Simulation summary

B3LYP run on La2ScAlO6 (space group P-6m2) finished: computed energy band gap = 5.18 eV
rSCAN run on Fe3Co3Ga2C (space group P4mm), at 3 GPa finished: net magnetic moment μ = 1.14 μ_B/atom
DFT-PBE run on LiNiO₆Cl (space group P312), -1% biaxial strain in the (11-20) plane finished: me* = 2.63 m₀
PET-OMat-S (machine-learned potential) run on IrHf₂NbO₈ (iridium hafnium niobium oxide) (space group Cmm2), -2.4% uniaxial strain along [100] finished: strain energy = 8.814 meV per atom, uniaxial stress (tension positive) = -9.577 GPa
DFT-PBEsol run on GeBiSbTe₄ (space group R3m), +2% biaxial strain in the (0001) plane finished: strain energy = 4.998 meV per atom, mean in-plane stress σ∥ (positive = tensile) = 1.216 GPa
DFT-PBE run on ilmenite-type LiNbO₃, +2.4% biaxial strain in the (0001) plane finished: cell volume per atom = 12.2 Å³/atom; vs measured: unstrained LiNbO3 (R-3): volume 11.26 Å³/atom (diffraction)
DFT-r2SCAN run on ordered Cd₀.₅Zn₀.₅Te (space group P3m1), +1% biaxial strain in the (0001) plane finished: cell volume per atom = 32.0 Å³/atom
PBE+U run on NaMnO₂ (sodium manganese oxide) (space group P-1), +1% uniaxial strain along [001], other dimensions held finished: net magnetic moment μ = 0.00 μ_B/atom
DFT-PBEsol run on TlNiSb₂ (thallium nickel antimonide) (space group P-4m2), on the lattice of TlAlSb2 finished: Debye temperature from elastic constants = 124.6 K
PBE+U run on K₂AgF₃ (potassium silver fluoride) (space group P-3m1) finished: me* = 0.69 m₀
HSE06@PBE run on WMoSe4 (space group P-6m2), -1% biaxial strain in the (0001) plane finished: computed minimum direct band gap = 2.047 eV; vs measured: unstrained WMoSe4 (alloy, P63/mmc): smallest direct gap 1.56 eV (optical absorption at room temperature)
DFT-PBE run on ordered Sn₀.₂₅Si₀.₇₅C (space group P3m1), +0.75% biaxial strain in the (0001) plane finished: εzz (z normal to the (0001) plane) = -0.173 %
DFT (LDA) run on Sr₂CuO₂I₂ (space group I4/mmm), -2.4% uniaxial strain along [110] (remark: doubtful) finished: near-Fermi-level density of states (DOS, window half-width ≈ 0.2 eV) = 0.137 states/eV per atom, uniaxial stress (tension positive) = -2.969 GPa
GFN1-xTB (tight binding) run on rock-salt TiN (space group Fm-3m), +2.4% biaxial strain in the (111) plane finished: strain energy = 13.20 meV per atom, mean in-plane stress σ∥ (positive = tensile) = 8.625 GPa
DFT (LDA) run on intermetallic CaGa (space group Cmcm), on the lattice of CaSi (remark: doubtful) finished: ⟨vF⟩ = 3.761 10⁵ m/s
DFT-PBE run on BAl₂N₃ (space group Immm) finished: cell volume per atom = 7.5 Å³/atom
LAK run on intermetallic Nb₃Rh (space group Pm-3n), +1.6% biaxial strain in the (001) plane finished: near-Fermi-level density of states (DOS, window half-width ≈ 0.2 eV) = 0.570 states/eV per atom
DFT-PBEsol run on L12 LaPd₃ (space group Pm-3m), -1% biaxial strain in the (001) plane (remark: doubtful) finished: near-Fermi-level density of states (DOS, window half-width ≈ 0.2 eV) = 0.240 states/eV per atom
BLYP run on Cr₄AlS₈ (chromium aluminum sulfide) (space group F-43m), on the lattice of Mo4AlS8 finished: near-Fermi-level density of states (DOS, window half-width ≈ 0.4 eV) = 0.532 states/eV per atom, electron spin polarization in an energy window around EF = 21.49 %, largest single-site spin moment (m_max) = 2.301 μ_B
DFT-PBEsol run on ordered GaP₀.₃₇₅As₀.₆₂₅ (space group R3m) finished: ΔHf = -0.34 eV per atom
SevenNet-l3i5 (machine-learned potential) run on NaBiTi₂O₆ (sodium bismuth titanium oxide) (space group P4/mmm) finished: C44 = 68.12 GPa, Voigt-Reuss-Hill Poisson ratio ν_VRH = 0.316, speed of sound (longitudinal, polycrystalline) = 6.900 km s⁻¹, S-wave velocity of the polycrystalline material = 3.580 km s⁻¹, Debye temperature from elastic constants = 523.1 K
DFT-PBEsol run on intermetallic RuNiAl₂ (space group P4/mmm), +2% biaxial strain in the (110) plane, other dimensions held finished: ⟨dNN⟩ = 2.550 Å, min. Ni–1NN distance = 2.554 Å, distance from Ni to its farthest first-shell neighbor = 3.001 Å
DFT-PBEsol run on Ga₃PSb₂ (space group I-4m2) finished: ΔHf = -0.16 eV per atom
DFT (LDA) run on yavapaiite-type BaSnP₂O₈, +2.4% uniaxial strain along [001] finished: computed energy band gap = 3.84 eV; vs measured: unstrained BaSnP2O8 (C2/m): optical gap 3.65 eV (UV absorption edge, UV-Vis absorption)